At the PBEsol level, BaAl2SiSn [P3m1] (remark: without LO-TO splitting) shows a maximum zone-center phonon frequency (no LO-TO splitting) of 314 cm-1.
According to r2SCAN+D3(BJ)-ATM, Ba3SiSeS3O [R3m] has an average volume per atom of 28.4 Å³ per atom.
At the HSE06 level, SnCd2GeP4 [I-4] shows an electron effective mass of 0.10 mₑ.
According to HSEsol, PdNi2Ti3Ge3 [Amm2] has a calculated Eg of 0.00 eV.
According to r²SCAN, MgCdZn2Te4 [R3m] has a directionally averaged hole effective mass (harmonic mean) of 0.306 mₑ.
According to PET-OMat-S (machine-learned potential), Ni3Sc2Y [P4/mmm] has a compression modulus of 96 GPa.
According to SevenNet-l3i5 (machine-learned potential), Nb5Fe [P4/mmm] has an elastic stiffness c44 of 26.08 GPa, an isotropic Poisson ratio (VRH) of 0.429, a longitudinal wave speed cL in a polycrystal of 5.250 km s⁻¹, a transverse sound velocity vt of the polycrystalline aggregate of 1.856 km s⁻¹ and a ΘD (elastic) of 244.0 K.
According to r²SCAN, Zr3N2 [R-3m] (at 4.5 gigapascals) (remark: without LO-TO splitting) has a maximum zone-center phonon frequency (no LO-TO splitting) of 501 cm-1.
At the HISS+SOC level, TlKSeS [Ima2] (uniaxial [010] strain of +2.25%, laterally clamped) shows a calculated Eg of 2.39 eV.
At the PBEsol level, Ga2CaO4 [Cmcm] shows a calculated Eg of 2.57 eV.
At the PET-OMat-S (machine-learned potential) level, SnPb2CaTe4 [P2/m] (-1.2% [001] uniaxial strain) shows a ΔE vs. the undeformed cell of 0.600 meV/atom and a uniaxial stress (+ tensile, − compressive) of -0.458 GPa.
According to MACE-MPA-0 (machine-learned potential), CuLaY [Cmcm] (remark: doubtful: it relaxed to a cell whose proportions differ from the given one's by over 8%) has a minimum optical phonon frequency ω_min at the Γ point (imaginary modes negative) of 50.90 cm-1.
At the HSE06+D3(BJ) level, GeBiTe3 [R-3] shows a compression modulus of 32 GPa.
At the HSE06 level, Mo4Ta [I4/m] (ε_biax = +3.6% in the (001) plane) (remark: without LO-TO splitting) shows a maximum zone-center phonon frequency (no LO-TO splitting) of 241 cm-1.
According to PBEsol, TiNiRu5 [P4/mmm] has an electronic DOS in a window of about ±0.2 eV centered on the Fermi energy of 1.263 states/eV per atom, a shear modulus (VRH average) of 63.24 GPa, a Young's modulus (Voigt–Reuss–Hill average) of 174.9 GPa, an elastic stiffness c11 of 315.2 GPa, an elastic stiffness c12 of 254.2 GPa and an elastic stiffness c13 of 217.3 GPa.
In the lab, SnCu3 (Cmcm) shows a volume of 14.29 Å³/atom (293 K, diffraction). At the SevenNet-0 (machine-learned potential) level, SnCu3 [Pm-3m] shows an average volume per atom of 14.5 Å³ per atom.
At the PBEsol level, FeFrF6 [R-3] shows a shear modulus (VRH average) of 5.03 GPa, a Young's modulus (Voigt–Reuss–Hill average) of 12.81 GPa, an elastic stiffness c11 of 17.37 GPa, an elastic stiffness c12 of 3.96 GPa, an elastic stiffness c13 of 4.01 GPa and an elastic stiffness c33 of 28.62 GPa.
At the PBEsol level, BiAl6Ba2Sb [Amm2] shows an electronic DOS in a window of about ±0.2 eV centered on the Fermi energy of 0.365 states/eV per atom.
As measured, unstrained Ga2O3 (C2/m) has a band gap of 4.8 eV. At the M11-L level, monoclinic Ga2O3 (-2% [010] uniaxial strain) shows a calculated Eg of 2.75 eV.
According to PET-OMAD-S+D3(BJ) (machine-learned potential), Be2LiKSb2 [P-3m1] has a minimum optical phonon frequency ω_min at the Γ point (imaginary modes negative) of 53.52 cm-1.
In the lab, TaC (Fm-3m) shows a volume of 11.04 Å³/atom (diffraction). At the PET-OMat-S (machine-learned potential) level, rock-salt TaC [Fm-3m] shows an average volume per atom of 11.2 Å³ per atom.
At the PBEsol+DMFT level, Ni2AuGa [P4/mmm] shows a highest long-lived on-site d-electron moment in the paramagnetic (PM) phase of 0.086 μ_B, an instantaneous d-shell moment (maximum over sites) of 0.988 μ_B and a quasiparticle mass enhancement 1/Z of 1.473.
At the rVV10 level, W2SeS2Te [Cm] shows a directionally averaged hole effective mass (harmonic mean) of 1.873 mₑ, a shear modulus (VRH average) of 32.93 GPa, a Young's modulus (Voigt–Reuss–Hill average) of 81.08 GPa, a max. Γ phonon freq. (computed cell) of 391.3 cm-1, a mixing enthalpy with respect to Imm2 W2S3Te and Imm2 W2Se3Te of 4.918 meV/atom and an isotropic Poisson ratio (VRH) of 0.231.
According to PBEsol, Na2PdH6 [Fm-3m] (+1% uniaxial strain along [001]) has a static εr of 7.6.
According to r²SCAN, Sn7Ge6Pb3 [Pm] has a formation energy per atom of 0.10 eV per atom.
At the PBEsol level, PdCo2Pt [P4mm] (in the FeCo2Pd lattice) (remark: without LO-TO splitting) shows a maximum zone-center phonon frequency (no LO-TO splitting) of 313 cm-1.
According to HISS, SrCu2SiS4 [I-42m] (+3.6% biaxial strain in the (001) plane) (remark: without LO-TO splitting) has a maximum zone-center phonon frequency (no LO-TO splitting) of 535 cm-1.
Measurements on MgSiO3 (enstatite, Pbca) find a band gap of 8.8 eV (300 K, normal-incidence specular reflectance). According to HSE06, MgSiO3 [R3c] has a calculated Eg of 7.50 eV.
At the PBEsol level, Pt3Mo [P4/mmm] shows an electronic DOS in a window of about ±0.2 eV centered on the Fermi energy of 0.700 states/eV per atom, an average Fermi velocity of 5.844 10⁵ m/s, a shear modulus (VRH average) of 121.2 GPa, a Young's modulus (Voigt–Reuss–Hill average) of 319.4 GPa, an elastic stiffness c11 of 523.2 GPa and an elastic stiffness c12 of 136.7 GPa.
According to HSE06, ZnCd2SSe2 [P3m1] has a calculated minimum direct band gap of 1.626 eV.
According to HSE06, Sn2ZnZr [P4/mmm] (in the ZrZnAl2 lattice) has a calculated Eg of 0.00 eV.
At the GFN1-xTB (tight binding) level, AlInP2 [P3m1] (ε_biax = +1.5% in the (0001) plane) shows an average volume per atom of 24.3 Å³ per atom.